{"compound": "trigonal Mg2Ga2Se2S3", "space_group": "P-3m1", "method": "HSE", "calculated bandgap [eV]": 2.52}
{"compound": "cubic CaY2O4", "space_group": "Fd-3m", "method": "HSEsol", "calculated bandgap [eV]": 5.80}
{"compound": "tetragonal ScInS3", "space_group": "I41md", "method": "DD-RSH-CAM with spin-orbit coupling", "calculated bandgap [eV]": 2.31}
{"compound": "orthorhombic LiNi3Si", "space_group": "Cmcm", "method": "r²SCAN", "calculated bandgap [eV]": 0.00}
{"compound": "tetragonal Zr4NiP", "space_group": "P4/mcc", "method": "r²SCAN", "calculated bandgap [eV]": 0.00}
{"compound": "LiHgAsO4", "space_group": "C2", "method": "r²SCAN", "calculated bandgap [eV]": 2.16}
{"compound": "monoclinic Cu8MnSn3Se4S8", "space_group": "Cm", "method": "HSE", "calculated bandgap [eV]": 0.00}
{"compound": "Zn8RuTa7O28", "space_group": "P1", "method": "HSE", "calculated bandgap [eV]": 2.60}
{"compound": "triclinic Sr7GaRu8F48", "space_group": "P1", "method": "HSE", "calculated bandgap [eV]": 0.00}
{"compound": "rocksalt burnt lime", "space_group": "Fm-3m", "method": "HSE", "calculated bandgap [eV]": 5.31, "experiment": "band gap = 7.0 eV"}
{"compound": "cubic CaSn3Te4", "space_group": "Pm-3m", "method": "optB86b-vdW", "calculated bandgap [eV]": 0.12}
{"compound": "Pr2Sn2O7", "space_group": "Fd-3m", "method": "HSE", "remark": "4f levels left out", "calculated bandgap [eV]": 4.38}
{"compound": "tetragonal RbNaS", "space_group": "P4/nmm", "method": "r²SCAN", "calculated bandgap [eV]": 2.97}
{"compound": "monoclinic OsAl15Bi8As8", "space_group": "C2", "method": "HSE", "calculated bandgap [eV]": 0.00}
{"compound": "orthorhombic Cd4Te3Se", "space_group": "Pmm2", "method": "r2SCAN+rVV10", "calculated bandgap [eV]": 0.98}
{"compound": "tetragonal AgHg2GaS4", "space_group": "I-42m", "method": "an optimally tuned hybrid with spin-orbit coupling", "calculated bandgap [eV]": 1.37}
{"compound": "trigonal Cd5Se4S", "space_group": "P3m1", "method": "DD-RSH-CAM with spin-orbit coupling", "calculated bandgap [eV]": 1.96}
{"compound": "Dy3Ag3Bi4", "space_group": "I-43d", "method": "HSE", "remark": "4f levels left out", "calculated bandgap [eV]": 0.85}
{"compound": "rhombohedral HgCd4S5", "space_group": "R3m", "method": "G0W0 with spin-orbit coupling", "calculated bandgap [eV]": 1.60}
{"compound": "orthorhombic BiAsS3", "space_group": "Pnma", "method": "HSE", "calculated bandgap [eV]": 1.18}
{"compound": "Ba3P14", "space_group": "P21/c", "method": "HSE", "calculated bandgap [eV]": 2.38}
{"compound": "cubic Ti3Ga2N", "space_group": "P4132", "method": "GGA-PBEsol", "calculated bandgap [eV]": 0.00}
{"compound": "orthorhombic SiSe (silicon monoselenide)", "space_group": "Cmc21", "method": "DD-r2SCANH with spin-orbit coupling", "calculated bandgap [eV]": 1.20}
{"compound": "rhombohedral CuFeO3", "space_group": "R-3", "method": "HSE", "calculated bandgap [eV]": 1.81}